| formula | space group | system | lab value | functional | remark | result |
|---|---|---|---|---|---|---|
| cubic SRO | - | - | SrRuO3 (Pnma): ordered moment = 1.4 μB (for Ru, neutron powder diffraction) | hybrid DFT (HSE06) | - | largest spin moment on one atom 1.112 μB |
| CdCrF5 | C2/c, no. 15 | - | - | PBE+U | - | largest spin moment on one atom 2.900 μB |
| Ruddlesden–Popper bilayer strontium ruthenate | I4/mmm, no. 139 | uniaxial strain ∥ [110]: -4.5% | - | DFT (PBEsol) | doubtful | largest spin moment on one atom 0.487 μB; energy relative to the unstrained cell 7.895 meV/atom |
| LiTl2NiF6 | Fm-3m | - | - | PBE+U | - | largest spin moment on one atom 1.840 μB |
| EuCd2Sb2 | P-3m1, no. 164 | under 6 GPa | - | DFT (PBE) | - | largest spin moment on one atom 6.802 μB |
| VSnS4 | P3m1, no. 156 | -2.25% biaxial strain parallel to (0001) | - | DFT (r2SCAN) | - | largest spin moment on one atom 1.249 μB |
| NaFe4Sb12 | Im-3, no. 204 | - | ordered moment = 0.6 μB (filled skutterudite, powder, for Fe, 2 K, neutron diffraction) | DFT (PBE) | - | largest spin moment on one atom 0.830 μB |
| CsFeS2 | Immm | -1.5% biaxial strain in the (001) plane | - | DFT (PBEsol) | - | largest spin moment on one atom 2.661 μB |
| silver chromium disulfide | C2/m, no. 12 | +2.4% (001) biaxial strain, out-of-plane dimension fixed | unstrained AgCrS2 (R3m): ordered moment = 2.66 μB (for Cr, 1.5 K, neutron powder diffraction) | DFT (PBEsol) | - | largest spin moment on one atom 2.650 μB; energy relative to the unstrained cell 15.26 meV/atom; mean in-plane stress, positive in tension 5.481 GPa |
| NaLiFe2F6 | Amm2, no. 38 | +1% strain along the [100] axis, no transverse cell relaxation | - | PBEsol+U | - | largest spin moment on one atom 3.756 μB |
| manganese sulfide | R-3m, no. 166 | -3.6% biaxial strain parallel to (0001) | unstrained MnS (α, Fm-3m): ordered moment = 5 μB (for Mn, 4.2 K) | DFT (LDA) | - | largest spin moment on one atom 4.278 μB |
| Gd5Cu2Hg | I4/mcm, no. 140 | - | - | PBE+U | - | largest spin moment on one atom 7.120 μB |
| Li7Mn4IrO12 | C2 | - | - | rSCAN | - | largest spin moment on one atom 3.645 μB |
| CoInF5 | Cmcm | - | - | DFT (r2SCAN) | - | largest spin moment on one atom 2.780 μB |
| CaCoCO4 | Ccc2 | - | - | PBE+U | - | largest spin moment on one atom 2.600 μB |
| sodium ferrate(V) | Pmn21, no. 31 | -0.8% biaxial strain parallel to (001) | - | DFT (LDA) | - | largest spin moment on one atom 1.918 μB; energy relative to the unstrained cell 0.615 meV/atom; mean in-plane stress, positive in tension -0.934 GPa |